Relaxed structures from a DFT study of Si on F's site in YF3 (Pnma)

They can include metastable forms and reference structures, such as a clean host or a free molecule. Learned potentials proposed many of the starting structures, and made any amorphous part.

A periodic cell (F71SiY24, charge +2, net moment 1 μB), relaxed in DD-RSH-CAM with forces of up to 0.11 eV/Å left:
96
Lattice="6.3732 -6.8609 4.3766 -6.3732 -6.8609 -4.3766 6.3732 0 -8.7532" pbc="T T T"
F 2.109 -6.376 -11.455
Y 2.349 -8.583 -10.691
F 4.172 -3.214 -10.162
F 1.031 -7.308 -9.255
Y 5.498 -8.535 -9.053
Y 5.711 -1.639 -9.073
Si 3.191 -3.863 -8.617
F 3.336 -8.567 -8.365
Y 0.664 -5.272 -8.43
F 3.292 -2.187 -8.338
F 5.33 -10.723 -8.197
F -1.151 -6.489 -8.238
F 5.361 -6.335 -8.171
F 5.597 -3.701 -8.13
F 8.561 -10.685 -7.196
F 8.551 -6.387 -7.175
F 2.281 -6.3 -7.154
F 8.567 -3.845 -7.152
F 1.954 -3.717 -7.239
F 2.161 -10.756 -7.113
F 0.162 -8.578 -7.014
F 6.438 -8.519 -7.038
F 6.573 -1.637 -6.973
Y 4.04 -12.003 -6.817
Y 8.541 -8.499 -6.524
Y 4.309 -5.285 -6.458
Y 2.337 -8.599 -6.343
F -0.166 -5.184 -6.204
F 6.181 -12.042 -6.136
F 6.431 -5.167 -6.133
Y 2.304 -1.65 -6.113
F 4.239 -0.506 -6.09
F 4.203 -9.891 -5.986
F 4.234 -7.418 -5.996
F -2.152 -7.296 -6.036
F 4.139 -3.044 -6.001
F 10.475 -7.469 -5.929
F 1.032 -9.86 -4.95
F 7.317 -9.827 -5.033
F 1.063 -7.294 -4.975
F 7.429 -7.337 -4.931
F -5.256 -7.248 -4.931
F 1.012 -2.999 -4.897
F 7.423 -2.996 -4.934
F 2.992 -12.046 -4.797
F -3.332 -5.173 -4.775
F 9.423 -5.167 -4.776
Y -0.827 -8.593 -4.676
F 3.009 -5.17 -4.703
Y 5.547 -1.759 -4.681
Y 5.5 -8.619 -4.567
Y 0.812 -11.989 -4.108
Y 0.841 -5.157 -4.097
Y 7.271 -5.169 -4.072
F 3.324 -8.587 -3.955
F -2.977 -8.528 -3.954
F 3.313 -1.704 -4.022
F -1.015 -6.437 -3.897
F 5.313 -6.397 -3.933
F 11.722 -6.428 -3.869
F 5.328 -3.914 -3.914
F 5.293 -10.766 -3.814
F -1.045 -10.733 -3.839
F -1.073 -3.848 -3.845
F 2.13 -13.285 -2.747
F 2.11 -10.742 -2.731
F 8.557 -6.493 -2.74
F 2.119 -6.415 -2.716
Y -2.357 -5.222 -2.669
F 2.155 -3.861 -2.747
F 0.133 -8.547 -2.616
Y 3.969 -12.014 -2.463
F 6.514 -8.541 -2.537
F 0.099 -1.709 -2.541
Y 4.027 -5.148 -2.443
Y 2.311 -8.571 -1.967
Y 2.39 -1.701 -1.958
F -0.181 -12.017 -1.771
F 6.225 -5.175 -1.822
F -0.19 -5.136 -1.843
F 4.191 -9.858 -1.653
F 4.219 -7.299 -1.677
F 4.25 -2.981 -1.69
F -2.142 -9.822 -1.647
F -2.197 -7.206 -1.615
F 1.012 -9.823 -0.551
F 1.157 -2.934 -0.593
F 1.03 -7.298 -0.542
F 7.361 -7.286 -0.484
F 3.054 -5.13 -0.444
Y 5.486 -8.561 -0.284
Y 0.896 -5.106 0.174
Y 0.812 -11.963 0.254
F 3.34 -8.57 0.37
F 5.289 -6.435 0.586
Y 4.029 -5.122 1.946

A periodic cell (F71SiY24, charge +1), relaxed in DD-RSH-CAM:
96
Lattice="6.3732 -6.8609 4.3766 -6.3732 -6.8609 -4.3766 6.3732 0 -8.7532" pbc="T T T"
F 2.134 -6.423 -11.559
Y 2.309 -8.574 -10.751
F 1.121 -7.25 -9.259
Y 5.492 -8.658 -9.088
Y 5.492 -1.633 -9.088
Si 3.927 -5.144 -8.973
F 5.145 -6.303 -8.361
F 5.146 -3.987 -8.362
F 3.39 -8.538 -8.3
Y 0.872 -5.146 -8.271
F 5.298 -10.741 -8.204
F -0.996 -6.419 -8.181
F 8.507 -10.729 -7.183
F 8.498 -6.423 -7.174
F 8.498 -3.868 -7.174
F 2.194 -10.736 -7.117
F 6.501 -8.579 -6.997
F 6.501 -1.712 -6.997
F 0.179 -8.571 -6.943
Y 4.066 -12.006 -6.756
F 2.108 -6.433 -6.849
F 2.107 -3.858 -6.847
Y 8.681 -8.578 -6.374
Y 2.371 -8.598 -6.261
Y 4.061 -5.146 -6.298
F 6.279 -5.145 -6.251
Y 2.371 -1.693 -6.261
F 6.228 -12.006 -6.116
F -0.167 -5.146 -6.139
F 4.247 -9.87 -5.97
F -2.167 -7.295 -6.044
F 4.284 -7.335 -5.986
F 4.284 -2.956 -5.986
F 4.247 -0.421 -5.97
F 1.044 -9.888 -4.939
F 7.495 -9.902 -4.882
F -5.366 -7.285 -4.938
F 7.425 -7.323 -4.936
F -3.44 -5.146 -4.91
F 7.425 -2.968 -4.936
F 1.08 -7.358 -4.809
F 9.364 -5.146 -4.845
F 1.079 -2.933 -4.808
F 3.061 -12.007 -4.735
Y -0.822 -8.606 -4.676
Y 5.573 -8.612 -4.611
Y 5.574 -1.68 -4.611
F 3.01 -5.146 -4.479
Y 0.83 -12.006 -4.106
Y 7.272 -5.146 -4.114
F -3.064 -8.595 -4.044
F 3.376 -8.575 -3.956
Y 0.848 -5.146 -4.033
F 3.376 -1.716 -3.956
F 9.763 -8.614 -3.923
F -1.004 -6.462 -3.947
F 5.347 -6.389 -3.896
F 5.347 -3.902 -3.896
F -1.005 -3.83 -3.947
F -1.044 -10.735 -3.847
F 5.377 -10.733 -3.804
F 11.671 -6.411 -3.827
Y -2.366 -5.146 -2.899
F 2.127 -13.292 -2.757
F 2.127 -10.721 -2.757
F 8.567 -6.416 -2.74
F 0.135 -8.614 -2.588
F 6.552 -8.581 -2.567
F 2.145 -6.428 -2.606
F 2.145 -3.863 -2.606
F 0.134 -1.677 -2.588
Y 3.999 -12.006 -2.521
Y 4.077 -5.146 -2.389
Y 2.339 -8.585 -1.93
F -0.096 -5.145 -1.927
Y 2.339 -1.706 -1.93
F -0.197 -12.006 -1.779
F 6.249 -5.145 -1.806
F -2.21 -9.892 -1.654
F 4.206 -9.857 -1.667
F -2.169 -7.397 -1.74
F 4.265 -7.297 -1.674
F 4.265 -2.994 -1.674
F -2.169 -2.894 -1.74
F 1.007 -9.867 -0.561
F 7.417 -7.264 -0.562
F 0.926 -7.297 -0.523
F 0.927 -2.993 -0.523
F 3.071 -5.146 -0.383
Y 5.551 -8.546 -0.3
Y 0.928 -5.145 0.166
Y 0.772 -12.006 0.268
F 3.309 -8.556 0.332
F 5.329 -6.417 0.529
Y 4.01 -5.145 1.909
F 4.163 -7.26 2.722

A periodic cell (F71SiY24, charge -1, net moment 2 μB), relaxed in DD-RSH-CAM with forces of up to 0.22 eV/Å left:
96
Lattice="6.3732 -6.8609 4.3766 -6.3732 -6.8609 -4.3766 6.3732 0 -8.7532" pbc="T T T"
F 2.14 -6.472 -11.647
Y 2.35 -8.54 -10.682
F 0.999 -7.311 -9.242
Si 3.315 -5.148 -9.137
Y 5.523 -8.57 -9.027
Y 5.523 -1.725 -9.027
F 3.355 -8.542 -8.336
Y 0.765 -5.148 -8.274
F 5.305 -10.734 -8.189
F -1.105 -6.447 -8.187
F 5.514 -6.483 -8.097
F 5.514 -3.812 -8.097
F 8.513 -10.684 -7.271
F 8.501 -6.434 -7.155
F 8.5 -3.861 -7.155
F 2.168 -10.73 -7.109
F 6.55 -8.634 -6.967
F 6.55 -1.661 -6.967
F 0.134 -8.571 -6.934
Y 4.043 -12.008 -6.787
F 2.012 -6.444 -6.818
F 2.012 -3.851 -6.818
Y 4.121 -5.147 -6.583
Y 2.337 -8.577 -6.277
Y 8.723 -8.616 -6.306
Y 2.337 -1.718 -6.277
F 6.175 -12.008 -6.114
F -0.242 -5.147 -6.137
F 6.294 -5.148 -6.073
F 4.217 -9.856 -6.003
F -2.201 -7.294 -6.021
F 4.235 -7.333 -5.982
F 4.236 -2.962 -5.982
F 4.217 -0.439 -6.003
F 1.016 -9.904 -4.953
F 7.373 -9.846 -4.865
F 7.428 -7.32 -4.914
F -3.435 -5.147 -4.913
F 7.428 -2.975 -4.914
F 3.009 -12.008 -4.77
F 1.07 -7.393 -4.813
F 9.377 -5.147 -4.791
F 1.07 -2.902 -4.813
Y -0.847 -8.607 -4.656
Y 5.545 -8.589 -4.63
F 3.081 -5.148 -4.626
Y 5.545 -1.705 -4.63
Y 0.797 -12.008 -4.105
Y 0.898 -5.148 -4.126
Y 7.246 -5.148 -4.096
F -3.053 -8.609 -4.016
F 3.353 -8.592 -3.962
F 9.728 -8.614 -3.959
F -0.968 -6.461 -3.969
F -0.968 -3.834 -3.969
F 3.353 -1.703 -3.962
F -1.071 -10.74 -3.838
F 5.268 -10.708 -3.81
F 5.357 -6.423 -3.832
F 11.678 -6.422 -3.813
F 5.357 -3.872 -3.832
Y -2.327 -5.148 -2.879
F 2.111 -13.287 -2.77
F 2.111 -10.73 -2.77
F 2.176 -6.425 -2.715
F 8.541 -6.426 -2.733
F 2.176 -3.871 -2.715
F 0.178 -8.637 -2.644
F 6.508 -8.585 -2.558
F 0.178 -1.659 -2.644
Y 3.967 -12.008 -2.523
Y 4.046 -5.148 -2.437
F -0.071 -5.147 -1.966
Y 2.331 -8.583 -1.944
Y 2.331 -1.712 -1.944
F -0.199 -12.008 -1.79
F -2.049 -7.462 -1.822
F 6.215 -5.147 -1.781
F -2.049 -2.833 -1.822
F 4.238 -7.299 -1.664
F 4.238 -2.996 -1.665
F -2.192 -9.907 -1.611
F 4.172 -9.862 -1.644
F 0.979 -9.866 -0.596
F 1.035 -7.32 -0.615
F 7.389 -7.252 -0.577
F 1.035 -2.975 -0.615
F 0.979 -0.429 -0.596
F 3.044 -5.147 -0.42
Y 5.526 -8.549 -0.279
Y 0.85 -5.148 0.172
Y 0.77 -12.008 0.263
F 3.321 -8.547 0.361
F 5.303 -6.416 0.539
Y 3.975 -5.148 1.924
F 4.181 -7.249 2.766

A periodic cell (F71SiY24, charge -2, net moment 1 μB), relaxed in DD-RSH-CAM:
96
Lattice="6.3732 -6.8609 4.3766 -6.3732 -6.8609 -4.3766 6.3732 0 -8.7532" pbc="T T T"
F 2.07 -6.5 -11.575
Y 2.311 -8.596 -10.688
F 1.101 -7.306 -9.229
Si 3.513 -4.178 -9.179
Y 5.498 -8.57 -9.008
Y 5.365 -1.836 -8.875
Y 0.916 -5.128 -8.403
F 3.358 -8.576 -8.324
F 5.287 -10.754 -8.191
F -1.018 -6.448 -8.194
F 5.423 -6.42 -8.156
F 5.88 -3.82 -7.716
F 8.485 -6.396 -7.213
F 8.537 -3.845 -7.188
F 2.187 -10.697 -7.083
F 6.562 -8.608 -7.053
F 2.22 -6.427 -7.04
F 0.179 -8.594 -6.943
F 6.489 -1.583 -6.866
Y 4.046 -12.022 -6.751
F 1.96 -3.854 -6.798
Y 4.161 -5.113 -6.665
Y 8.737 -8.691 -6.403
Y 2.4 -8.578 -6.277
F -0.165 -5.243 -6.171
Y 2.285 -1.715 -6.161
F 6.211 -12.026 -6.12
F -2.133 -7.33 -6.051
F 4.26 -9.872 -5.986
F 4.277 -7.355 -5.983
F 6.229 -5.315 -5.899
F 4.22 -2.957 -5.919
F 4.202 -0.392 -5.879
F 10.416 -7.193 -5.824
F 7.309 -9.854 -4.972
F 1.05 -9.909 -4.929
F 7.469 -7.356 -4.915
F 1.115 -7.349 -4.927
F -3.418 -5.28 -4.905
F 7.414 -2.996 -4.925
F 9.347 -5.089 -4.763
F 0.933 -2.965 -4.804
F 3.031 -11.994 -4.725
Y -0.805 -8.646 -4.708
F 3.086 -5.172 -4.671
Y 5.572 -8.577 -4.592
Y 5.552 -1.694 -4.618
Y 0.792 -12.05 -4.069
Y 0.874 -5.168 -4.144
F -1.088 -4.07 -4.054
F -3.04 -8.576 -4.002
F 3.348 -8.612 -3.98
Y 7.241 -5.178 -4.027
F -0.953 -6.574 -3.925
F 3.327 -1.72 -3.935
F -1.064 -10.764 -3.819
F 5.339 -10.743 -3.795
F 5.367 -6.46 -3.757
F 11.663 -6.414 -3.766
F 5.363 -3.869 -3.791
F 9.741 -8.334 -3.647
Y -2.407 -5.315 -2.795
F 0.413 -1.584 -2.766
F 2.16 -13.29 -2.75
F 2.117 -10.763 -2.741
F 0.157 -8.623 -2.707
F 2.173 -6.46 -2.741
F 2.184 -3.898 -2.729
F 6.575 -8.594 -2.621
F 8.504 -6.356 -2.618
Y 4.034 -12.024 -2.504
Y 4.037 -5.179 -2.457
Y 2.305 -8.606 -1.965
F -0.064 -5.184 -2.002
Y 2.343 -1.714 -1.891
F -0.204 -12.054 -1.809
F -2.182 -7.342 -1.695
F 4.249 -7.328 -1.651
F 6.197 -5.126 -1.739
F -2.183 -9.866 -1.626
F 4.174 -9.884 -1.65
F 4.237 -3.023 -1.644
F 0.878 -9.892 -0.68
F 0.929 -7.312 -0.688
F 0.959 -2.995 -0.669
F 7.297 -7.253 -0.561
F 0.932 -0.478 -0.552
F 3.042 -5.147 -0.463
Y 5.395 -8.625 -0.095
Y 0.869 -5.168 0.083
Y 0.744 -12.056 0.218
F 3.031 -8.495 0.153
F 5.221 -6.452 0.612
F 2.125 -10.722 1.31
F 4.541 -9.187 1.849
Y 3.949 -5.165 1.965

A periodic cell (F71SiY24, charge -3), relaxed in DD-RSH-CAM with forces of up to 0.12 eV/Å left:
96
Lattice="6.3732 -6.8609 4.3766 -6.3732 -6.8609 -4.3766 6.3732 0 -8.7532" pbc="T T T"
F 2.103 -6.502 -11.558
Y 2.312 -8.6 -10.701
F 1.13 -7.3 -9.224
Si 3.574 -4.152 -9.205
Y 5.504 -8.593 -8.989
Y 5.313 -1.919 -8.876
Y 0.993 -5.065 -8.449
F 3.359 -8.583 -8.327
F 5.291 -10.764 -8.192
F -0.999 -6.449 -8.194
F 5.454 -6.488 -8.087
F 5.949 -3.793 -7.579
F 8.431 -6.343 -7.234
F 8.549 -3.818 -7.209
F 2.185 -10.691 -7.092
F 6.559 -8.638 -7.06
F 2.23 -6.419 -7.056
F 0.182 -8.599 -6.95
Y 4.05 -12.031 -6.76
F 6.484 -1.542 -6.841
Y 4.164 -5.097 -6.696
F 1.95 -3.883 -6.716
Y 8.727 -8.775 -6.355
Y 2.4 -8.577 -6.293
F -0.179 -5.246 -6.163
F 6.225 -12.041 -6.141
F -2.133 -7.347 -6.068
Y 2.285 -1.712 -6.147
F 4.251 -9.876 -5.992
F 4.252 -7.361 -5.96
F 4.212 -2.939 -5.906
F 10.363 -7.205 -5.833
F 6.185 -5.356 -5.84
F 4.198 -0.366 -5.849
F 7.2 -9.85 -5.003
F 1.044 -9.917 -4.941
F 1.122 -7.356 -4.95
F 7.457 -7.37 -4.888
F -3.417 -5.293 -4.931
F 7.418 -2.997 -4.929
F 9.333 -5.094 -4.756
F 0.922 -2.938 -4.781
F 3.023 -11.986 -4.731
Y -0.808 -8.65 -4.717
F 3.113 -5.171 -4.672
Y 5.539 -8.566 -4.573
Y 5.564 -1.674 -4.631
Y 0.896 -5.168 -4.192
Y 0.783 -12.052 -4.057
F -1.076 -4.072 -4.06
F -3.032 -8.58 -4.009
F 3.33 -8.632 -3.973
F -0.939 -6.593 -3.952
Y 7.232 -5.183 -4.017
F 3.323 -1.712 -3.931
F -1.081 -10.769 -3.821
F 5.319 -10.739 -3.786
F 11.663 -6.405 -3.786
F 5.372 -3.856 -3.774
F 5.363 -6.469 -3.716
F 9.762 -8.246 -3.58
F 2.165 -13.294 -2.763
F 2.206 -6.482 -2.779
Y -2.352 -5.323 -2.757
F 2.197 -3.881 -2.755
F 0.405 -1.552 -2.762
F 2.116 -10.767 -2.746
F 0.174 -8.646 -2.736
F 6.577 -8.608 -2.611
F 8.485 -6.337 -2.59
Y 4.049 -12.032 -2.511
Y 4.027 -5.174 -2.46
F 0.04 -5.238 -2.098
Y 2.302 -8.611 -1.953
Y 2.331 -1.713 -1.887
F -0.206 -12.07 -1.824
F -2.151 -7.382 -1.702
F 6.185 -5.12 -1.725
F -2.185 -9.888 -1.616
F 4.17 -9.882 -1.646
F 4.247 -7.336 -1.642
F 4.23 -3.026 -1.641
F 0.872 -9.908 -0.696
F 0.909 -7.321 -0.72
F 0.934 -3.008 -0.687
F 7.282 -7.246 -0.559
F 2.992 -5.147 -0.497
F 0.972 -0.484 -0.542
Y 5.375 -8.627 -0.082
Y 0.789 -5.159 0.039
Y 0.76 -12.089 0.207
F 3.017 -8.498 0.16
F 5.197 -6.448 0.604
F 2.127 -10.747 1.281
F 4.541 -9.186 1.843
Y 3.907 -5.186 1.96

A periodic cell (F71SiY24, charge -4, net moment 1 μB), relaxed in DD-RSH-CAM with forces of up to 0.12 eV/Å left:
96
Lattice="6.3732 -6.8609 4.3766 -6.3732 -6.8609 -4.3766 6.3732 0 -8.7532" pbc="T T T"
F 2.187 -6.381 -11.509
Y 2.316 -8.544 -10.703
F 1.083 -7.345 -9.28
Y 5.5 -8.566 -9.086
Si 3.301 -3.839 -8.994
Y 5.404 -1.832 -8.943
Y 0.84 -5.001 -8.491
F 3.368 -8.634 -8.383
F 5.384 -13.216 -8.294
F 5.329 -10.731 -8.189
F 5.373 -6.393 -8.193
F -1 -6.449 -8.113
F 5.887 -3.845 -7.667
F 6.626 -8.407 -7.284
F 2.316 -6.555 -7.203
F 8.564 -3.85 -7.162
F 2.156 -10.706 -7.123
F 8.481 -6.366 -7.143
F 6.551 -1.572 -6.978
F 0.161 -8.6 -6.934
Y 4.036 -12.131 -6.8
Y 2.189 -2.192 -6.771
Y 4.172 -5.164 -6.696
Y 8.648 -8.704 -6.452
Y 2.397 -8.606 -6.342
F 6.2 -12.151 -6.178
F -0.228 -5.212 -6.198
F 2.055 -4.404 -6.211
F 4.182 -9.922 -5.987
F 4.307 -7.424 -5.978
F -2.148 -7.302 -5.953
F 6.246 -5.412 -5.892
F 4.191 -2.995 -5.875
F 4.347 -0.296 -5.796
F 6.855 -9.915 -5.488
F 1.14 -7.309 -4.997
F 7.41 -3.015 -4.972
F 1.048 -9.868 -4.926
F -5.286 -7.312 -4.894
F -3.344 -5.223 -4.867
F 7.501 -7.538 -4.784
F 9.382 -5.16 -4.755
F 1.036 -2.824 -4.821
F 2.999 -12 -4.736
Y -0.806 -8.583 -4.686
Y 5.52 -1.677 -4.625
Y 5.494 -8.624 -4.495
F 3.353 -5.358 -4.531
Y 1.01 -5.123 -4.317
Y 0.805 -12.055 -4.083
F -0.896 -4.067 -4.092
F -3.001 -8.573 -3.951
F 3.299 -8.599 -3.958
Y 7.245 -5.176 -4.017
F -1.046 -10.751 -3.798
F 5.214 -10.739 -3.789
F -0.891 -6.505 -3.847
F 5.414 -3.877 -3.753
F 5.464 -6.486 -3.691
F 3.531 -1.721 -3.715
F 10.046 -7.96 -3.529
F 2.202 -3.89 -2.783
F 2.154 -13.304 -2.723
F 2.119 -10.758 -2.743
F 0.13 -8.617 -2.684
F 2.107 -6.427 -2.748
F 8.435 -6.346 -2.612
Y -2.279 -5.057 -2.6
F 0.261 -1.629 -2.584
Y 4.012 -12.046 -2.476
F 6.317 -8.582 -2.431
Y 4.061 -5.173 -2.432
Y 2.297 -8.572 -1.95
F -0.125 -5.066 -1.858
Y 2.349 -1.723 -1.904
F -0.165 -12.067 -1.831
F -2.173 -9.87 -1.651
F -2.168 -7.275 -1.658
F 4.198 -7.293 -1.671
F 6.187 -5.09 -1.702
F 4.134 -9.869 -1.597
F 4.227 -3.034 -1.563
F 0.908 -9.887 -0.705
F 0.907 -7.256 -0.739
F 1.044 -3.01 -0.612
F 7.208 -7.21 -0.461
F 3.029 -5.151 -0.445
Y 5.46 -8.602 -0.144
F 3.004 -8.391 0.141
Y 0.874 -5.169 0.131
Y 0.823 -12.045 0.217
F 5.164 -6.436 0.6
F 2.144 -10.691 1.292
F 4.392 -9.474 1.701
Y 3.975 -5.174 1.971
F 4.095 -7.315 2.803

A periodic cell (F71SiY24, charge -5, net moment 2 μB), relaxed in DD-RSH-CAM with forces of up to 0.18 eV/Å left:
96
Lattice="6.3732 -6.8609 4.3766 -6.3732 -6.8609 -4.3766 6.3732 0 -8.7532" pbc="T T T"
F 2.214 -6.381 -11.493
Y 2.311 -8.53 -10.714
F 1.088 -7.371 -9.259
Y 5.506 -8.57 -9.064
Si 3.231 -3.864 -8.956
Y 5.372 -2.074 -9.045
F 3.371 -8.632 -8.366
Y 0.83 -4.975 -8.447
F 5.361 -13.134 -8.301
F 5.348 -10.683 -8.158
F 5.372 -6.379 -8.21
F -1.026 -6.459 -8.126
F 5.916 -3.854 -7.576
F 6.631 -8.381 -7.265
F 2.307 -6.567 -7.167
F 8.434 -6.332 -7.157
F 8.58 -3.833 -7.16
F 2.15 -10.712 -7.117
F 6.564 -1.574 -6.964
F 0.162 -8.599 -6.941
Y 4.051 -12.135 -6.815
Y 2.189 -2.171 -6.78
Y 4.162 -5.165 -6.696
Y 8.646 -8.692 -6.427
Y 2.395 -8.61 -6.334
F -0.265 -5.213 -6.181
F 2.008 -4.402 -6.218
F 6.19 -12.167 -6.148
F 4.173 -9.923 -5.981
F 4.308 -7.432 -5.975
F -2.161 -7.301 -5.967
F 4.162 -3.005 -5.865
F 6.202 -5.454 -5.843
F 4.311 -0.321 -5.829
F 6.84 -9.922 -5.496
F 1.129 -7.308 -4.987
F 7.413 -3.033 -4.968
F 1.037 -9.867 -4.932
F -5.231 -7.285 -4.905
F -3.391 -5.204 -4.917
F 2.977 -12.003 -4.755
F 7.492 -7.547 -4.766
F 1.04 -2.814 -4.813
Y -0.814 -8.572 -4.688
F 9.366 -5.141 -4.745
Y 5.531 -1.672 -4.665
Y 5.497 -8.636 -4.477
F 3.345 -5.346 -4.547
Y 0.984 -5.125 -4.285
Y 0.794 -12.043 -4.07
F -0.916 -4.021 -4.07
F 3.3 -8.605 -3.955
Y 7.232 -5.177 -4.013
F -2.966 -8.568 -3.933
F -0.944 -6.505 -3.895
F -1.058 -10.744 -3.8
F 5.169 -10.739 -3.79
F 5.41 -3.874 -3.754
F 5.45 -6.494 -3.67
F 3.55 -1.711 -3.725
F 10.029 -8.009 -3.601
F 2.149 -13.305 -2.754
F 2.117 -10.744 -2.76
F 2.179 -6.464 -2.769
F 2.238 -3.879 -2.805
F 0.146 -8.614 -2.699
F 8.437 -6.363 -2.625
F 0.271 -1.66 -2.579
Y 3.991 -12.05 -2.475
Y -2.207 -5.013 -2.482
F 6.299 -8.554 -2.396
Y 4.061 -5.173 -2.437
F 0.091 -5.206 -2.091
Y 2.305 -8.572 -1.945
Y 2.362 -1.706 -1.917
F -0.155 -12.044 -1.837
F 6.194 -5.086 -1.705
F -2.164 -9.871 -1.633
F 4.131 -9.86 -1.591
F -2.133 -7.281 -1.645
F 4.213 -7.291 -1.638
F 4.234 -3.028 -1.565
F 0.92 -9.878 -0.697
F 0.907 -7.262 -0.745
F 1.166 -3.008 -0.589
F 7.208 -7.197 -0.454
F 3.025 -5.156 -0.463
Y 5.47 -8.593 -0.145
Y 0.835 -5.13 0.047
Y 0.843 -12.066 0.245
F 2.999 -8.386 0.153
F 5.172 -6.426 0.606
F 2.176 -10.684 1.311
F 4.383 -9.413 1.741
Y 3.951 -5.178 1.975
F 4.045 -7.275 2.771

A periodic cell (F71SiY24, charge -5), relaxed in DD-RSH-CAM:
96
Lattice="6.3732 -6.8609 4.3766 -6.3732 -6.8609 -4.3766 6.3732 0 -8.7532" pbc="T T T"
F 2.213 -6.372 -11.494
Y 2.307 -8.534 -10.729
F 1.099 -7.347 -9.273
Y 5.496 -8.571 -9.071
Y 5.322 -2.034 -8.996
Si 3.223 -3.825 -8.923
Y 0.828 -5.041 -8.51
F 3.368 -8.637 -8.364
F 5.366 -13.138 -8.331
F 5.343 -10.689 -8.171
F 5.349 -6.383 -8.2
F -1.006 -6.466 -8.101
F 5.902 -3.847 -7.559
F 6.624 -8.352 -7.29
F 2.309 -6.568 -7.18
F 8.433 -6.326 -7.173
F 8.568 -3.829 -7.173
F 2.151 -10.704 -7.121
F 6.554 -1.562 -6.969
F 0.173 -8.597 -6.934
Y 4.042 -12.152 -6.829
Y 2.205 -2.211 -6.783
Y 4.158 -5.164 -6.669
Y 8.634 -8.692 -6.458
Y 2.411 -8.613 -6.318
F 6.198 -12.193 -6.183
F -0.252 -5.211 -6.171
F 2.04 -4.415 -6.166
F 4.179 -9.94 -5.98
F 4.316 -7.441 -5.967
F -2.16 -7.302 -5.96
F 10.403 -7.281 -5.968
F 6.203 -5.448 -5.84
F 4.188 -3.005 -5.827
F 4.34 -0.298 -5.789
F 6.829 -9.943 -5.596
F 1.138 -7.308 -4.98
F 7.41 -3.017 -4.973
F 1.043 -9.865 -4.926
F -5.231 -7.288 -4.902
F -3.405 -5.211 -4.942
F 7.496 -7.522 -4.806
F 9.364 -5.137 -4.754
F 1.026 -2.828 -4.801
F 2.99 -11.998 -4.746
Y -0.81 -8.573 -4.687
Y 5.533 -1.676 -4.638
Y 5.543 -8.661 -4.491
F 3.371 -5.369 -4.52
Y 0.978 -5.125 -4.273
Y 0.795 -12.044 -4.071
F -0.935 -4.026 -4.075
F 3.324 -8.617 -3.951
Y 7.235 -5.176 -4.01
F -2.979 -8.572 -3.941
F -0.937 -6.51 -3.881
F 5.225 -10.761 -3.796
F -1.062 -10.746 -3.803
F 5.473 -6.506 -3.657
F 5.42 -3.876 -3.737
F 3.55 -1.709 -3.708
F 10.039 -7.927 -3.538
F 2.152 -13.309 -2.759
F 2.118 -10.743 -2.761
F 2.172 -6.468 -2.758
F 2.245 -3.879 -2.802
F 0.143 -8.617 -2.696
F 8.423 -6.34 -2.613
F 0.272 -1.643 -2.596
Y 4.001 -12.049 -2.479
Y -2.215 -5.001 -2.468
F 6.314 -8.591 -2.408
Y 4.065 -5.18 -2.429
F 0.088 -5.161 -2.079
F -0.154 -12.044 -1.85
Y 2.307 -8.575 -1.947
Y 2.349 -1.709 -1.905
F 6.188 -5.081 -1.695
F -2.176 -9.868 -1.644
F 4.134 -9.866 -1.608
F -2.152 -7.272 -1.636
F 4.217 -7.296 -1.642
F 4.232 -3.027 -1.56
F 0.895 -7.254 -0.754
F 0.916 -9.874 -0.703
F 1.09 -3.012 -0.608
F 7.191 -7.196 -0.457
F 3.005 -5.15 -0.468
Y 5.468 -8.597 -0.149
F 3.006 -8.392 0.142
Y 0.807 -5.13 0.058
Y 0.845 -12.063 0.224
F 5.156 -6.429 0.605
F 2.191 -10.686 1.281
F 4.4 -9.42 1.758
Y 3.946 -5.177 1.964
